Simulation summary

[WC] ZnIn2GeO6 (R3): calculated minimum direct energy gap = 1.546 eV
[MACE-MPA-0+D3(BJ) (machine-learned potential)] K4SnPb3Br12 (I4/m): lowest q = 0 optical phonon frequency ν_opt (minus sign if imaginary) = -26.74 cm⁻¹
[r2SCAN+rVV10] monoclinic TlWOCl4 (C2/m) (remark: doubtful: the cells may be in different spin or electronic states, so their differences needn't come from the stated change): atomic volume = 22.8 Å³ per atom
[PBEsol] K2NiF4-type Ca2GeO4 (I4/mmm), +1% uniaxial strain along [110]: elastic strain energy = 0.747 meV/atom, applied uniaxial stress (σ > 0 for tension) = 2.052 GPa
[PBEsol] trigonal TiNi (P-3), -0.5% uniaxial deformation along [0001]: atomic volume = 13.1 Å³ per atom [experiment: unstrained TiNi (P-3): volume = 13.66 Å³/atom (diffraction)]
[LDA] tetragonal CoTaGe (P4222) (remark: doubtful: it includes the strain energy of another functional's geometry): total-energy difference E − E(ordered F-43m) = 445.8 meV/atom
[PET-OMat-S (machine-learned potential)] orthorhombic SnAuCuAg (Pmmm): atomic volume = 17.9 Å³ per atom
[PET-OMat-S (machine-learned potential)] tetragonal Ni7Fe6Pt (P4/mmm): atomic volume = 11.6 Å³ per atom
[HSE06] monoclinic Ta2Sn2O7 (C2/m), +3% biaxial strain in (001), no Poisson relaxation: calculated minimum direct energy gap = 3.152 eV
[r²SCAN] tetragonal CoLi2Sr2O2Se2 (I4/mmm) (remark: doubtful: it includes the strain energy of another functional's geometry): formation energy = -1.91 eV/atom
[r²SCAN] orthorhombic TeO2 (Fdd2) (remark: doubtful: it relaxed to a cell whose proportions differ from the given one's by over 8%): direction-averaged hole mass m_h (harmonic mean) = 1.680 m_e
[LDA] tetragonal PtV (P4/nmm): atomic volume = 13.9 Å³ per atom [experiment: PtV (P4/mmm): volume = 14.08 Å³/atom (diffraction)]
[PBEsol] monoclinic SrN6 (P21/m), +1.5% uniaxial deformation along [100]: median photon energy hν for optical transitions = 5.684 eV, elastic strain energy = 0.495 meV/atom, applied uniaxial stress (σ > 0 for tension) = 0.909 GPa
[PBEsol] infinite-layer NiSrO2: single-crystal elastic constant C12 = 137.4 GPa, single-crystal elastic constant C13 = 63.37 GPa, single-crystal elastic constant C33 = 179.6 GPa, single-crystal elastic constant C44 = 65.06 GPa, largest on-site spin moment = 0.444 Bohr magnetons, polycrystalline Poisson's ratio ν (Hill average) = 0.264
[HSE06] CsTaAs2O8 (C2/m), +1% biaxial strain in the (010) plane, other dimensions held: electron effective mass = 1.06 m_e
[TPSSh] trigonal CuLaSeSO8 (P3m1): calculated bandgap = 1.61 eV